Calculations on KInBr2 (space group P-3m1) with DFT (PBE) yield an electron effective mass of 0.41 m_e. With GFN1-xTB (tight binding), we obtain for NbSi5C6 (space group P3m1) (on the lattice of GeSi5C6) a calculated band gap of 0.00 eV. With HSE06@PBE, we obtain for ordered Cd0.5Zn0.5S (space group P3m1) a calculated min. direct gap of 2.395 eV. With DFT-LDA, we obtain for Sc3AlB2N6 (space group Cm) an electron effective mass of 1.77 m_e. Calculations on bcc Fe (space group Im-3m) (+1.5% uniaxial strain along [110]) with SCAN (remark: doubtful: it includes the strain energy of another functional's geometry) yield an E_strain of -2.323 meV/atom. With DFT (PBE), we obtain for WP (space group I41md) a frequency of the lowest Γ-point optical mode (negative values denote imaginary frequencies) of 112.8 cm^-1. Calculations on β′-AgZn (space group Pm-3m) (-2% biaxial strain in the (001) plane) with DFT (PBE) yield an average volume per atom of 16.0 Å^3/atom. Experiment gives unstrained AgZn (Pm-3m) a volume of 15.72 Å³/atom (diffraction). Calculations on Sr2ScNbO6 (space group I4/m) (+1.5% uniaxial strain along [100]) with DFT (PBEsol) (remark: doubtful) yield a directionally averaged hole effective mass (harmonic mean) of 2.135 m_e. Calculations on aluminium nitride (space group P-6m2) with rev-vdW-DF2 yield an elastic tensor component C33 of 40.57 GPa and an elastic tensor component C44 of 36.59 GPa. With DFT (PBE), we obtain for PtZnAl4 (space group I422) (remark: doubtful: it includes the strain energy of another functional's geometry) a formation enthalpy of -0.34 eV/atom. Calculations on a 2D slab of ordered InSe0.5S0.5 (+4% uniaxial strain in its plane, at right angles to a shortest lattice vector, other dimensions held) with PBEsol+D3 yield an E_vac − E_VBM of 6.03 eV. Calculations on SnGeSiO6 (space group P2) with rigid-ion Morse (force field) (remark: without LO-TO splitting) yield an ω_max(Γ) of 1050 cm^-1.